DFT results

1. magnesium cadmium zinc sulfide MgCdZnS3 (No. 186): PBEsol volume 22.1 Å³/atom
2. FePt3Ni2 intermetallic (No. 2): EAM (force field) volume 12.7 Å³/atom
3. mcbirneyite (Cu3V2O8): r2SCAN volume 12.0 Å³/atom [expt.: volume 11.98 Å³/atom (diffraction)]
4. Mg5STe2Se2 (No. 8): PET-MAD-S 1.6 (machine-learned potential) volume 28.3 Å³/atom
5. ZrSnSe4 (P-1): rVV10 (remark: doubtful: it relaxed to a cell whose proportions differ from the given one's by over 8%) volume 27.2 Å³/atom
6. Pd2PtNi5 (Cmmm): MACE-MPA-0 (machine-learned potential) volume 12.8 Å³/atom
7. alpha-WB (No. 141): PBEsol volume 10.3 Å³/atom [expt.: volume 10.27 Å³/atom (diffraction)]
8. titanium chromium nitride Ti3CrN4 (No. 166): PET-OMat-S (machine-learned potential) volume 9.4 Å³/atom
9. OsAl2 intermetallic (No. 139): LDA volume 13.5 Å³/atom
10. scandium indium bismuth oxide Sc3InBi2O4 (No. 38): r2SCAN volume 17.8 Å³/atom
11. SrZrPt2 intermetallic (No. 123): PET-MAD-S 1.6 (machine-learned potential) volume 21.8 Å³/atom
12. Au6Sn3Bi (Cmc21): PBEsol volume 22.3 Å³/atom
13. BaPbZr2O6 (Imm2): HSE06 volume 14.7 Å³/atom
14. Ca4Mg4SiGe3 (No. 107): r2SCAN volume 23.5 Å³/atom
15. hafnium titanium zirconium oxide HfTi3Zr4O4 (No. 156): MACE-MPA-0 (machine-learned potential) volume 14.6 Å³/atom
16. Ti3Nb2Ru5 intermetallic (No. 123): PET-OMat-S (machine-learned potential) volume 15.2 Å³/atom
17. Sr2SiO4 (No. 70): MACE-MPA-0 (machine-learned potential) volume 15.7 Å³/atom
18. BaSrCuSi2O7 (No. 4): MACE-MPA-0 (machine-learned potential) volume 15.1 Å³/atom
19. Ga2AlB2As5 (No. 160): r2SCAN volume 19.1 Å³/atom
20. Ba2CaO3 (Immm): PBEsol volume 18.2 Å³/atom
21. magnesium mercury zinc selenide Mg2HgZnSe4 (No. 121): HSE06 volume 26.2 Å³/atom
22. body-centered tetragonal Sn (No. 139): r2SCAN volume 27.2 Å³/atom [expt.: volume 29.51 Å³/atom (diffraction)]
23. Fe4Ir4Mn4Al3Ga (No. 215): r2SCAN volume 13.5 Å³/atom
24. Hg2Mg2SSe3 (Cm): PBEsol volume 26.7 Å³/atom
25. Cd8SeS3Te4 (No. 6): PBEsol volume 29.7 Å³/atom
26. manganese cobalt germanide Mn2Co3Ge (No. 164): PET-OMat-S (machine-learned potential) volume 11.7 Å³/atom
27. famatinite-type InGa3N4: MACE-MPA-0 (machine-learned potential) volume 12.6 Å³/atom
28. magnesium lead selenide MgPb7Se8 (No. 12): PBEsol volume 27.4 Å³/atom
29. YbAgGe (P-62m): MACE-MPA-0 (machine-learned potential) volume 21.4 Å³/atom [expt.: volume 19.81 Å³/atom (diffraction)]
30. Au13Cu2 (P-1): PBEsol volume 16.4 Å³/atom
31. WPd3 intermetallic (No. 69): PBEsol volume 14.5 Å³/atom
32. Zr2IrCo (Cmcm): PBEsol volume 17.0 Å³/atom